{"formula": "RhCu3", "sg": "Pmmm", "case": "on the lattice of AuCu3", "xc": "r2SCAN meta-GGA", "net spin moment [Bohr magnetons per atom]": 0.17}
{"formula": "TiNbZn4", "sg": "F-43m", "xc": "r²SCAN-L", "electronic DOS in a window of about ±0.2 eV centered on the Fermi energy [states/eV per atom]": 1.087}
{"formula": "Ba4SbTe2I", "sg": "I4/mmm", "case": "on the lattice of Ba4SbTe2Br", "xc": "r2SCAN meta-GGA", "calculated E_gap [eV]": 0.85}
{"formula": "Ge", "sg": "Cmcm", "xc": "GFN1-xTB (tight binding)", "V/N [Å³ per atom]": 24.3, "experimental value": "Ge (Fd-3m): volume = 22.63 Å³/atom (298 K, diffraction)"}
{"formula": "Zr2Co", "sg": "I4/mmm", "xc": "LAK", "net spin moment [Bohr magnetons per atom]": 0.47}
{"formula": "Mo3AsP2", "sg": "P-6m2", "xc": "HSE06 hybrid DFT", "bulk elastic modulus [GPa]": 237}
{"formula": "BaMoAsO6", "sg": "P312", "xc": "SevenNet-l3i5 (machine-learned potential)", "elastic stiffness constant C11 [GPa]": 108.0, "elastic stiffness constant C12 [GPa]": 192.6, "elastic stiffness constant C13 [GPa]": 45.08, "elastic stiffness constant C33 [GPa]": 102.8, "elastic stiffness constant C44 [GPa]": 20.59}
{"formula": "CsCuPo", "sg": "P4/nmm", "xc": "DFT (PBEsol)", "V/N [Å³ per atom]": 33.0}
{"formula": "Ba2CuAgCd2S5", "sg": "Cm", "xc": "DFT (PBEsol)", "formation energy per atom [eV per atom]": -1.07}
{"formula": "Ge2BiSbSe5", "sg": "Cm", "case": "under uniaxial strain of -0.5% in the [100] direction", "xc": "SevenNet-0 (machine-learned potential)", "remark": "without LO-TO splitting", "top zone-centre optical mode [cm⁻¹]": 174}
{"formula": "Hf2CuAl", "sg": "Pmmm", "xc": "HSE12", "calculated E_gap [eV]": 0.00}
{"formula": "CaAu5Zn", "sg": "I-4m2", "xc": "DFT (PBEsol)", "frequency of the lowest Γ-point optical mode (negative values denote imaginary frequencies) [cm⁻¹]": 26.28, "ρ_ab (phonon-limited, 300 K) [μΩ cm]": 16.42, "phonon-limited resistivity along the c axis at 300 K [μΩ cm]": 21.82, "electron-phonon coupling constant λ": 0.382, "electronic MFP λ_e (T = 300 K) [nm]": 9.086}
{"formula": "Ba2Au3Ge", "sg": "Pmm2", "xc": "r2SCAN meta-GGA", "calculated E_gap [eV]": 0.00}
{"formula": "Rb3Au2I", "sg": "Immm", "xc": "MACE-MPA-0 (machine-learned potential)", "V/N [Å³ per atom]": 45.8}
{"formula": "Al2PBi", "sg": "I-42d", "xc": "PET-OMat-S (machine-learned potential)", "frequency of the lowest Γ-point optical mode (negative values denote imaginary frequencies) [cm⁻¹]": 60.77}
{"formula": "In4P3N", "sg": "P-43m", "xc": "r2SCAN meta-GGA", "electronic DOS in a window of about ±0.4 eV centered on the Fermi energy [states/eV per atom]": 0.099, "Γ-point frequency of the computational cell's topmost phonon branch [cm⁻¹]": 431.9, "mixing energy relative to InP and InN in the F-43m structure [meV/atom]": 104.7}
{"formula": "BaPd2Ge", "sg": "R-3m", "xc": "SevenNet-l3i5 (machine-learned potential)", "bulk elastic modulus [GPa]": 69}
{"formula": "In2CH2", "sg": "P-3m1", "xc": "DFT-LDA", "calculated E_gap [eV]": 0.81}
{"formula": "Ag5BiF8", "sg": "C2/m", "xc": "PET-MAD-S 1.6 (machine-learned potential)", "G_Hill [GPa]": 6.21, "VRH-averaged elastic modulus E [GPa]": 17.73, "ν_VRH": 0.428, "longitudinal wave speed c_L in a polycrystal [km/s]": 2.739, "v_t (polycrystal) [km/s]": 0.970, "elastic-constant Debye temperature T_D [K]": 129.7}
{"formula": "Mn7Ir", "sg": "I4/mmm", "xc": "DFT (PBEsol)", "remark": "doubtful", "net spin moment [Bohr magnetons per atom]": 0.10}
{"formula": "SrMgZnAgSi2", "sg": "Cm", "xc": "PET-MAD-S 1.6 (machine-learned potential)", "V/N [Å³ per atom]": 20.6}
{"formula": "Au2InAlS2Se2", "sg": "C2", "case": "(010)-plane biaxial strain: -1%", "xc": "HSE06 hybrid DFT", "calculated E_gap [eV]": 2.47}
{"formula": "Cu2HgBrCl2I", "sg": "P1", "case": "(001)-plane biaxial strain: +0.8%", "xc": "HSE06 hybrid DFT", "remark": "without LO-TO splitting", "top zone-centre optical mode [cm⁻¹]": 215}
{"formula": "AgTaO3", "sg": "C2/m", "case": "(010)-plane biaxial strain: -0.8%", "xc": "DFT (PBEsol)", "frequency of the lowest Γ-point optical mode (negative values denote imaginary frequencies) [cm⁻¹]": 37.73, "mean electronic dielectric constant ε_∞": 5.193, "polarization-averaged long-wavelength refractive index": 2.279}
{"formula": "Hg5ZnSe2Te4", "sg": "P3m1", "case": "same cell size and shape as Cd5ZnSe2Te4", "xc": "r2SCAN meta-GGA", "remark": "without LO-TO splitting", "top zone-centre optical mode [cm⁻¹]": 184}
{"formula": "NiWSe4", "sg": "P2/c", "xc": "r2SCAN meta-GGA", "mass density [g cm⁻³]": 8.036, "mean nearest-neighbour (NN) spacing [Å]": 2.422, "cell parameter a [Å]": 5.432, "b [Å]": 6.978, "lattice parameter c [Å]": 6.091, "angle between the a and c axes of the conventional cell [degrees]": 91.53}
{"formula": "LaAu4Ag2", "sg": "I4/mmm", "xc": "DFT-LDA", "electronic DOS in a window of about ±0.2 eV centered on the Fermi energy [states/eV per atom]": 0.540}
{"formula": "ZnAl2HfN4", "sg": "I-42m", "xc": "BLYP+U", "mean electronic dielectric constant ε_∞": 5.457, "polarization-averaged long-wavelength refractive index": 2.336, "birefringence n_∥ − n_⊥ relative to the optic axis": 0.051}
{"formula": "YNiB2", "sg": "Amm2", "case": "under uniaxial strain of +2.25% in the [100] direction", "xc": "r2SCAN meta-GGA", "distance from yttrium to the furthest atom in its first coordination sphere [Å]": 3.156, "mean lateral strain ε_lat [%]": -0.366}
{"formula": "Heusler MnCo2Sb", "xc": "DFT (PBEsol)", "electronic DOS in a window of about ±0.2 eV centered on the Fermi energy [states/eV per atom]": 0.721, "average Fermi velocity [10⁵ m/s]": 2.735, "spin polarisation near the Fermi level [%]": -39.82, "largest on-site spin moment [μB]": 3.442}
{"formula": "Ga2AlN3", "sg": "I-4m2", "case": "pressurized to 2.5 GPa", "xc": "r2SCAN meta-GGA", "frequency of the lowest Γ-point optical mode (negative values denote imaginary frequencies) [cm⁻¹]": 186.3, "directionally averaged lattice thermal conductivity κ_L at 300 K [W/m-K]": 134.1, "κ_ph(300 K) perpendicular to the c axis [W/m-K]": 152.1, "isotropic average of the lattice thermal conductivity tensor at 300 K in the absence of isotopic disorder [W/m-K]": 148.6}
{"formula": "Mo3Pb", "sg": "Pm-3n", "xc": "HSE12s", "electronic DOS in a window of about ±0.2 eV centered on the Fermi energy [states/eV per atom]": 0.469}